First-principles data

SevenNet-l3i5 (machine-learned potential) gives BaLiN in No. 107 (remark: without LO-TO splitting) a top optical phonon of 546 cm-1.
r²SCAN predicts that HfGe2 (hafnium digermanide) in No. 63 ((001) plane strained biaxially by -1.5%) (remark: without LO-TO splitting) has a top optical phonon of 241 cm-1.
PET-OMat-S (machine-learned potential) gives GeN4SiZn2 in No. 121 (remark: without LO-TO splitting) a top optical phonon of 758 cm-1.
GGA-PBEsol gives ordered Ta0.5Nb0.5W in No. 44 (remark: without LO-TO splitting) a top optical phonon of 243 cm-1.
HSE predicts that CaYIr4 in F-43m (+2% biaxial strain in the (001) plane) (remark: without LO-TO splitting) has a top optical phonon of 233 cm-1.
GGA-PBEsol gives B2HfPt2 in No. 139 (remark: without LO-TO splitting) a top optical phonon of 865 cm-1.
HISS predicts that La2MgO6Sn in No. 148 (+1.6% uniaxial deformation along [0001]) (remark: without LO-TO splitting) has a top optical phonon of 717 cm-1. Experimentally, unstrained La2MgO6Sn (P21/c) has a highest zone-centre phonon of 668.6 cm⁻¹ (powder, Raman).
MACE-MPA-0 (machine-learned potential) gives Ca2NbO4 in No. 139 (remark: without LO-TO splitting) a top optical phonon of 636 cm-1.
GGA-PBEsol predicts that V2IrC in R3m (+1% uniaxial strain along [11-20], other dimensions held) (remark: without LO-TO splitting) has a top optical phonon of 752 cm-1.
WC gives CdSnSe2 in P4/mmm (remark: without LO-TO splitting) a top optical phonon of 133 cm-1.
r²SCAN gives TiPtSi in F-43m (at 6 GPa) (remark: without LO-TO splitting) a top optical phonon of 312 cm-1.
optB88-vdW predicts that TiSe2 in P63mc (-1.6% biaxial strain in the (0001) plane) (remark: without LO-TO splitting) has a top optical phonon of 309 cm-1.
GGA-PBEsol gives Ca2Cu3Sn in No. 166 (remark: without LO-TO splitting) a top optical phonon of 211 cm-1.
r²SCAN gives ordered Sn0.5Ge1.5Pb3 in No. 119 (remark: without LO-TO splitting) a top optical phonon of 180 cm-1.
GGA-PBEsol predicts that ordered Zr2In0.5Al0.5 in No. 187 (remark: without LO-TO splitting) has a top optical phonon of 279 cm-1.
PET-OMat-S (machine-learned potential) predicts that C2Ge2Nb3Ti in No. 156 (remark: without LO-TO splitting) has a top optical phonon of 617 cm-1.
optB88-vdW gives NiPtTe4 in No. 12 (remark: without LO-TO splitting) a top optical phonon of 233 cm-1.
GGA-PBEsol predicts that Cs2I4Se in No. 139 (remark: without LO-TO splitting) has a top optical phonon of 152 cm-1.
AM05 predicts that HNaPb in No. 11 (remark: without LO-TO splitting) has a top optical phonon of 1156 cm-1.
r²SCAN gives Sr2TiRuO6 in I4/m (at 5 GPa) (remark: without LO-TO splitting) a top optical phonon of 837 cm-1.
vdW-DF2 gives wurtzite indium monoarsenide in No. 186 (-0.8% uniaxial deformation along [0001]) (remark: without LO-TO splitting) a top optical phonon of 184 cm-1. When InAs (P63mc) is measured, the highest zone-centre phonon is 217.2 cm⁻¹ (nanostructure, 78 K, Raman scattering).
GFN1-xTB (tight binding) gives AsGa4N3 in No. 156 (remark: without LO-TO splitting) a top optical phonon of 460 cm-1.
r²SCAN gives NaCl-type indium monophosphide ((110) plane strained biaxially by -1%) (remark: without LO-TO splitting) a top optical phonon of 181 cm-1. Experiment gives unstrained InP (zinc blende (B3), F-43m) a highest zone-centre phonon of 306.9 cm⁻¹ (confocal micro-Raman).
r²SCAN gives Si2N2O in Cmc21 (+1.6% biaxial strain in the (100) plane) (remark: without LO-TO splitting) a top optical phonon of 1088 cm-1.
B3LYP gives Cs2Al2As2S in C2/m (at 2 GPa) (remark: without LO-TO splitting) a top optical phonon of 403 cm-1.
HSE gives BaHHgSb in No. 129 (using the BaHgAsH cell parameters) (remark: doubtful: it relaxed to a cell whose proportions differ from the given one's by over 8%; without LO-TO splitting) a top optical phonon of 806 cm-1.
HSE predicts that Rb2SnTe4Zn2 in No. 12 (remark: without LO-TO splitting) has a top optical phonon of 195 cm-1.
GGA-PBEsol gives AuPSr2 in No. 166 (remark: without LO-TO splitting) a top optical phonon of 213 cm-1.
r²SCAN gives CaMg2P2 in P-3m1 (remark: without LO-TO splitting) a top optical phonon of 330 cm-1.
PET-OMat-S+D3(BJ) (machine-learned potential) gives Ag2KPSe4 in No. 121 (using the KAg2PS4 cell parameters) (remark: without LO-TO splitting) a top optical phonon of 452 cm-1.
GGA-PBEsol predicts that PbSi7C2Ge6 in Imm2 (+0.8% uniaxial strain along [001]) (remark: without LO-TO splitting) has a top optical phonon of 621 cm-1.
GGA-PBEsol gives Cu2CdO4 in I41/amd (remark: without LO-TO splitting) a top optical phonon of 653 cm-1.